trigonal TlTiSbO₆ in P312 was studied in r2SCAN meta-GGA, where its formation energy equals -1.9 eV per atom.
Within r2SCAN meta-GGA, tetragonal BaBeS₂ in I4̄2d is found to have a formation energy of -1.7 eV per atom.
Within BEEF-vdW, tetragonal TiTa₂ in I4/mmm is found to have a formation energy of 0.1 eV per atom.
cubic Th₃Cd₂C in P4₁32 was studied in r2SCAN meta-GGA, where its formation energy equals -0.2 eV per atom.
When TiN (Fm-3m) is measured, the formation enthalpy is -336 kJ/mol (NaCl type, 298 K). Within r²SCAN+rVV10, rock-salt TiN in Fm-3m is found to have a formation energy of -2.0 eV per atom.
Within r2SCAN meta-GGA, tetragonal Cu₂GaAlS₄ in I4̄ is found to have a formation energy of -0.8 eV per atom.
Within r2SCAN meta-GGA, hexagonal Hf₂Zr₃Ir₃N in P6₃/mcm is found to have a formation energy of -1.1 eV per atom.
ZrBi2 in I4/mcm was studied in r2SCAN meta-GGA, where its formation energy equals -0.3 eV per atom.
Within r²SCAN+rVV10, trigonal KCu₃S₂ in P3̄m1 is found to have a formation energy of -0.6 eV per atom.
orthorhombic DySBr in Pmmn was studied in r²SCAN+D4, where its formation energy equals -2.3 eV per atom.
orthorhombic Ni₃ZnN in Cmcm was studied in r2SCAN meta-GGA, where its formation energy equals -0.1 eV per atom.
Within r2SCAN meta-GGA, Cs2LiAuO2 in Fmmm is found to have a formation energy of -1.3 eV per atom.
cubic KF₇ in I4̄3m was studied in r2SCAN meta-GGA, where its formation energy equals -0.8 eV per atom.
tetragonal Bi₃O₂S₂I in I4mm was studied in r²SCAN+rVV10, where its formation energy equals -0.9 eV per atom.
In the lab, Cd(OH)Cl (P63mc) shows a formation enthalpy of -498 kJ/mol (powder, 298 K, observed value from the National Bureau of Standards thermochemical tables). Within r²SCAN+D4, Cd(OH)Cl in P63mc is found to have a formation energy of -1.3 eV per atom.
triclinic Pb₂HgBr₆ in P1̄ was studied in optB86b-vdW, where its formation energy equals -0.7 eV per atom.
Ba4In2N in Cmmm was studied in r2SCAN meta-GGA, where its formation energy equals -0.6 eV per atom.
monoclinic Rh₂SiP in P2₁/m was studied in r2SCAN meta-GGA, where its formation energy equals -0.8 eV per atom.
Within r²SCAN+rVV10, monoclinic ZrNI (zirconium nitride iodide) in C2/c is found to have a formation energy of -1.7 eV per atom.
tetragonal K₂PtO in P4/mmm was studied in HSE06 hybrid DFT, where its formation energy equals -0.6 eV per atom.
Within r2SCAN meta-GGA, monoclinic RbLiMoO₄ (rubidium lithium molybdate) in Pc is found to have a formation energy of -2.3 eV per atom.
Within r²SCAN+rVV10, K2LuF5 in Cmcm is found to have a formation energy of -3.8 eV per atom.
Within r2SCAN meta-GGA, monoclinic Bi₂AlReO₈ in Pm is found to have a formation energy of -1.9 eV per atom.
As measured, MgNb2O6 (Pbcn) has a formation enthalpy of -2576 kJ/mol, or -2.966 eV/atom (powder, DSC heat of reaction of MgO with Nb2O5). orthorhombic MgNb₂O₆ (magnesium niobate) in Pbcn was studied in HSE06 hybrid DFT, where its formation energy equals -2.8 eV per atom.
Within r2SCAN meta-GGA, Cu3PS4 in I-42m is found to have a formation energy of -0.4 eV per atom.
trigonal K₂ZnSnAs₂ in P3m1 was studied in r2SCAN meta-GGA, where its formation energy equals -0.5 eV per atom.
Sn2O3 in Pmn21 was studied in r²SCAN+rVV10, where its formation energy equals -1.7 eV per atom.
Within r²SCAN+rVV10, rhombohedral InAlSb₂ in R3m is found to have a formation energy of -0.2 eV per atom.
Within r²SCAN+rVV10, cubic NiSbSe in P2₁3 is found to have a formation energy of -0.3 eV per atom.
Within r2SCAN meta-GGA, trigonal Cs₃LiAg₂Te₃ in P3m1 is found to have a formation energy of -0.9 eV per atom.
rhombohedral Ba₂TaSbO₆ in R3 was studied in r2SCAN meta-GGA, where its formation energy equals -2.7 eV per atom.
hexagonal HfNiBi in P6₃mc was studied in r2SCAN meta-GGA, where its formation energy equals -0.2 eV per atom.